Compound, Symmetry, System, Theory, Result, experiment
CoCuAl, F-43m, -, r2SCAN, unit-cell parameter a 5.479 Å; theoretical density 6.037 g/cm³; mean distance to the closest neighbouring atom 2.372 Å, -
TiPt7, "I4/mmm, #139", +0.5% biaxial strain in the (001) plane, r2SCAN, unit-cell parameter a 3.953 Å; c-axis length 15.65 Å; theoretical density 19.19 g/cm³; mean distance to the closest neighbouring atom 2.744 Å; min. Ti–1NN distance 2.729 Å; longest Ti–neighbour distance in the first coordination sphere 2.795 Å, -
C6H3F3, C2/c, at 1 GPa, HSE06+D3, unit-cell parameter a 7.889 Å; b 10.69 Å; c-axis length 6.943 Å; theoretical density 1.784 g/cm³; mean distance to the closest neighbouring atom 1.210 Å; min. H–1NN distance 1.078 Å, "C6H3F3 (C2/c): a = 7.424, b = 11.59, c = 7.047 Å (single crystal, 233 K, single-crystal X-ray diffraction, on the paper's own axes)"
RuPd3Ge2Si2, "P4mm, #99", -, PBEsol, unit-cell parameter a 3.342 Å; c-axis length 10.30 Å; theoretical density 8.969 g/cm³; mean distance to the closest neighbouring atom 2.481 Å; min. Pd–1NN distance 2.469 Å; longest Pd–neighbour distance in the first coordination sphere 2.959 Å, -
Ca4Zr3O10, "I4/mmm, #139", at 6 GPa, HSE06, unit-cell parameter a 4.055 Å; c-axis length 27.97 Å; theoretical density 4.288 g/cm³; mean distance to the closest neighbouring atom 2.136 Å; min. O–1NN distance 2.023 Å; longest O–neighbour distance in the first coordination sphere 2.149 Å, -
CoHfF6, "R-3, #148", -, PBEsol, unit-cell parameter a 5.641 Å; c-axis length 13.85 Å; theoretical density 4.587 g/cm³; mean distance to the closest neighbouring atom 1.993 Å, -
Pb2SnZnS4, "Pm, #6", at 8 GPa, HSE06, unit-cell parameter a 6.793 Å; b 3.578 Å; c-axis length 7.978 Å; theoretical density 6.559 g/cm³; mean distance to the closest neighbouring atom 2.453 Å; min. Pb–1NN distance 2.642 Å, -
Hf2WS2Se4, P3m1, -2.4% uniaxial strain along [1-100], rev-vdW-DF2, unit-cell parameter a 3.422 Å; c-axis length 19.82 Å; theoretical density 7.482 g/cm³; mean distance to the closest neighbouring atom 2.580 Å; min. W–1NN distance 2.467 Å; longest W–neighbour distance in the first coordination sphere 2.498 Å, -
P4SO7, P-1, -, HSE06+D3, unit-cell parameter a 6.859 Å; b 7.155 Å; c-axis length 8.106 Å; theoretical density 2.318 g/cm³; mean distance to the closest neighbouring atom 1.596 Å, -
A15 Mo3Al, Pm-3n, -2% uniaxial strain along [111], r2SCAN, unit-cell parameter a 4.938 Å; theoretical density 8.687 g/cm³; mean distance to the closest neighbouring atom 2.538 Å; min. Al–1NN distance 2.744 Å; longest Al–neighbour distance in the first coordination sphere 2.777 Å; avg. transverse strain ε_T 0.617 %, "unstrained Mo3Al (A15, Pm-3n): a = 4.95 Å; unstrained Mo3Al (Pm-3n): density 8.619 g/cm³ (X-ray)"
Nb4InGaC2, P-6m2, -1.6% biaxial strain in the (0001) plane, r2SCAN, unit-cell parameter a 3.109 Å; c-axis length 14.20 Å; theoretical density 8.106 g/cm³; mean distance to the closest neighbouring atom 2.365 Å; min. Ga–1NN distance 2.827 Å; longest Ga–neighbour distance in the first coordination sphere 3.109 Å, -
rock-salt vanadium nitride, "Fm-3m, #225", -, r2SCAN, unit-cell parameter a 4.106 Å; theoretical density 6.232 g/cm³; mean distance to the closest neighbouring atom 2.053 Å; min. N–1NN distance 2.053 Å; longest N–neighbour distance in the first coordination sphere 2.053 Å, "a = 4.134 Å (cubic, at 21.5% N), density 6.04 g/cm³ (cubic)"
BaPbRhGe2, "I4mm, #107", -, r2SCAN, unit-cell parameter a 4.710 Å; c-axis length 10.73 Å; theoretical density 8.268 g/cm³; mean distance to the closest neighbouring atom 2.746 Å, -
LaAu6Si2, "P4/mmm, #123", +0.8% biaxial strain in the (001) plane, r2SCAN, unit-cell parameter a 4.478 Å; c-axis length 8.445 Å; theoretical density 13.50 g/cm³; mean distance to the closest neighbouring atom 2.664 Å; min. La–1NN distance 3.250 Å; longest La–neighbour distance in the first coordination sphere 3.388 Å, -
magnesium tetraboride, "Pnma, #62", +1.2% biaxial strain in the (100) plane, HSE06, unit-cell parameter a 5.398 Å; b 4.425 Å; c-axis length 7.494 Å; theoretical density 2.506 g/cm³; mean distance to the closest neighbouring atom 1.846 Å; min. B–1NN distance 1.700 Å, "MgB4 (Pnma): a = 5.464, b = 4.428, c = 7.472 Å (diffraction, on the paper's own axes); unstrained MgB4 (Pnma): density 2.495 g/cm³ (pycnometry)"
Ni2SnSb, "P-6m2, #187", +2.25% biaxial strain in the (11-20) plane, r2SCAN, unit-cell parameter a 3.981 Å; c-axis length 5.180 Å; theoretical density 8.558 g/cm³; mean distance to the closest neighbouring atom 2.583 Å; min. Sb–1NN distance 2.601 Å; longest Sb–neighbour distance in the first coordination sphere 2.620 Å, -
Hf2MoWO10, Pm, +1% biaxial strain in the (001) plane, r2SCAN, unit-cell parameter a 6.497 Å; b 3.801 Å; c-axis length 7.383 Å; theoretical density 7.258 g/cm³; mean distance to the closest neighbouring atom 1.886 Å; min. O–1NN distance 1.704 Å, -
AgCNSe, "Pnnm, #58", -1.2% biaxial strain in the (010) plane, r2SCAN, unit-cell parameter a 7.182 Å; b 11.42 Å; c-axis length 4.281 Å; theoretical density 4.026 g/cm³; mean distance to the closest neighbouring atom 1.583 Å; min. N–1NN distance 1.169 Å, -
Ba2In7Sn, P-4m2, at 1 GPa, r2SCAN, unit-cell parameter a 5.040 Å; c-axis length 11.79 Å; theoretical density 6.639 g/cm³; mean distance to the closest neighbouring atom 3.071 Å; min. Ba–1NN distance 3.830 Å; longest Ba–neighbour distance in the first coordination sphere 3.882 Å, -
MgLaPd4In2, "R-3m, #166", -, PBEsol, unit-cell parameter a 4.546 Å; c-axis length 25.45 Å; theoretical density 8.952 g/cm³; mean distance to the closest neighbouring atom 2.740 Å, -
Na3AlF6, I4/mmm, -, HSE06, unit-cell parameter a 6.132 Å; c-axis length 7.727 Å; theoretical density 2.400 g/cm³; mean distance to the closest neighbouring atom 1.930 Å; min. Na–1NN distance 2.045 Å; longest Na–neighbour distance in the first coordination sphere 2.310 Å, "Na3AlF6 (monoclinic, P21/c): density 2.9 g/cm³ (293 K)"
SrSc2S3O, "Cmc2_1, #36", +2.25% biaxial strain in the (001) plane, HSE06, unit-cell parameter a 3.715 Å; b 12.02 Å; c-axis length 12.68 Å; theoretical density 3.399 g/cm³; mean distance to the closest neighbouring atom 2.398 Å; min. Sr–1NN distance 2.865 Å, -
hafnium triselenide, "Cmcm, #63", +1% biaxial strain in the (010) plane, HSE06+D3, unit-cell parameter a 5.419 Å; b 19.24 Å; c-axis length 3.748 Å; theoretical density 7.060 g/cm³; mean distance to the closest neighbouring atom 2.522 Å; min. Hf–1NN distance 2.701 Å, -
MoNiAg2Al6, "Amm2, #38", -3% uniaxial strain along [100], r2SCAN, unit-cell parameter a 4.346 Å; b 4.427 Å; c-axis length 15.34 Å; theoretical density 5.989 g/cm³; mean distance to the closest neighbouring atom 2.575 Å; min. Al–1NN distance 2.459 Å, -
Ru2Co3Si10, "R-3m, #166", at 2.5 GPa, r2SCAN, unit-cell parameter a 3.735 Å; c-axis length 49.34 Å; theoretical density 5.513 g/cm³; mean distance to the closest neighbouring atom 2.282 Å; min. Co–1NN distance 2.229 Å; longest Co–neighbour distance in the first coordination sphere 2.316 Å, -
EuAgTeF, "P4/nmm, #129", +1.5% uniaxial strain along [110], PBEsol, unit-cell parameter a 4.243 Å; c-axis length 9.384 Å; theoretical density 7.991 g/cm³; mean distance to the closest neighbouring atom 2.684 Å; min. Te–1NN distance 2.859 Å; longest Te–neighbour distance in the first coordination sphere 2.859 Å, -
Cu3AgTiTe4, "I222, #23", -2.4% biaxial strain in the (001) plane, r2SCAN, unit-cell parameter a 5.854 Å; b 6.085 Å; c-axis length 12.32 Å; theoretical density 6.486 g/cm³; mean distance to the closest neighbouring atom 2.572 Å; min. Ti–1NN distance 2.675 Å, -
In4GaB2P7, Imm2, +3% biaxial strain in the (010) plane, r2SCAN, unit-cell parameter a 3.928 Å; b 26.85 Å; c-axis length 5.619 Å; theoretical density 4.301 g/cm³; mean distance to the closest neighbouring atom 2.282 Å; min. B–1NN distance 1.977 Å, -
A15 Nb3Si, "Pm-3n, #223", -, r2SCAN, unit-cell parameter a 5.095 Å; theoretical density 7.703 g/cm³; mean distance to the closest neighbouring atom 2.623 Å; min. Nb–1NN distance 2.548 Å; longest Nb–neighbour distance in the first coordination sphere 3.120 Å, a = 5.091 Å (A15); Nb3Si (Ni3P type): density 7.3 g/cm³
AuIn2, "Pnma, #62", +2% biaxial strain in the (010) plane, r2SCAN, unit-cell parameter a 7.670 Å; b 4.069 Å; c-axis length 8.788 Å; theoretical density 10.33 g/cm³; mean distance to the closest neighbouring atom 2.848 Å; min. In–1NN distance 2.770 Å, unstrained AuIn2 (Fm-3m): density 10.3 g/cm³
Ti5Se4, I4/m, at 2.5 GPa, r2SCAN, unit-cell parameter a 9.597 Å; c-axis length 3.466 Å; theoretical density 5.777 g/cm³; mean distance to the closest neighbouring atom 2.584 Å; min. Se–1NN distance 2.572 Å; longest Se–neighbour distance in the first coordination sphere 2.679 Å, -
Sc3Ni2Cu, P-3m1, -1.6% biaxial strain in the (0001) plane, r2SCAN, unit-cell parameter a 4.418 Å; c-axis length 11.18 Å; theoretical density 5.551 g/cm³; mean distance to the closest neighbouring atom 2.709 Å; min. Cu–1NN distance 2.712 Å; longest Cu–neighbour distance in the first coordination sphere 2.833 Å, -